Calculated properties

crystal  space group  system  theory  remark  result  observed
SrSi2  Pnma  neutral Sr vacancy (9-fold site), 24-atom cell  DFT-HSE06  -  calculated widest gap near the Fermi level 0.490 eV; calculated gap between filled and empty levels 0.000 eV  undoped SrSi2 (P4332): band gap 0.04 eV (polycrystal, electrical transport)
hexagonal CoRuSi  P-62m  nickel incorporated on the ruthenium sublattice (Ni_Ru), 16.7% Ni substitution  DFT-PBE  -  density of states within about 0.4 eV of the Fermi level 1.059 states/eV per atom; spin polarisation near the Fermi level -22.27 %; net spin moment of the cell 6.925 μB; largest spin moment on one atom 1.053 μB  -
Ge2SSe  Pmc21  sheet, 3 layers  SCAN  doubtful  ionization potential 4.62 eV  Ge2SSe (alloy, Pnma): ionisation energy 5.6 eV (XPS)
(11-20) rhombohedral ordered Ga0.75Al0.25As surface  R3m  8.0 Å slab  DFT-r2SCAN  -  ionization potential 5.32 eV  -
(110) face-centered cubic aluminum surface  -  14.2 Å slab  DFT-PBE  -  calculated band gap 0.00 eV  bulk Al (Fm-3m): band gap 0 eV (a metal, no gap)
monoclinic GaIn3N6Sc2  C2/m  -  PBEsol0  -  calculated band gap 3.40 eV  -
TaVSb2O10  Cm  -  PET-MAD-S 1.6 (machine-learned potential)  -  highest zone-centre vibration of the computed cell 987.4 cm⁻¹  -
Cd3HgSe4  Pm  -  DFT-PBE  -  energy of formation -0.53 eV per atom  -